First-principles data

According to DFT-r2SCAN, Sn (Pm-3m) has a volume per atom of 28.4 Å³/atom. Experimentally, Sn (I41/amd) has a volume of 27.06 Å³/atom (298 K, diffraction).
At the PW91 level, TiWRh4 (F-43m, No. 216) shows a density of states N(E) averaged over approximately EF ± 0.2 eV of 1.571 states/eV per atom.